DFT results

| formula | symmetry | functional | atomic volume [Å³ per atom] | lab value |
|---|---|---|---|---|
| A15 Zr3Au | - | EAM (force field) | 23.0 | volume 20.64 Å³/atom (diffraction) |
| BAl2As3 | #156 | PET-OMat-S+D3(BJ) (machine-learned potential) | 19.8 | - |